[PBEsol] Ca₂Cu₃Ge (No. 194), Ga-for-Ge substitution (Ga_Ge), 1 of 6 replaced: DOS within ~0.4 eV of EF = 0.397 states/eV per atom
[HSE06] Ga₂PAs (No. 11), (010) surface plane, 17.6 Å thick film: E_vac − E_VBM = 5.22 eV
[r2SCAN+SOC] La₈Zn (No. 139), (110) surface plane, 22.6 Å thick film (remark: doubtful: it includes the strain energy of another functional's geometry): surface energy σ = 0.69 J m⁻²
[r2SCAN+rVV10] MnFeGe (No. 59), Al-for-Fe substitution (Al_Fe), 1 of 8 replaced: DOS within ~0.4 eV of EF = 0.519 states/eV per atom, spin polarization near the Fermi level = -26.41 %, total magnetization of the cell = 41.05 μ_B, largest on-site spin moment = 3.406 μ_B
[HSE06] Ta₂NbWC₄ (No. 99), (110) surface plane, 6.6 Å thick film: work function = 3.67 eV
[PET-MAD-S 1.6+D3(BJ) (machine-learned potential)] SnGeBi4Se8 (Cm): volume per atom = 27.8 Å3/atom
[HSE06] PbHfO₃ (lead hafnate) (No. 12): computed E_gap = 3.20 eV; vs experiment: PbHfO3 (perovskite, Pbam): band gap = 3.4 eV (optical measurement)
[LDA] rutile magnesium fluoride: volume per atom = 10.7 Å3/atom; vs experiment: volume = 10.87 Å³/atom (diffraction)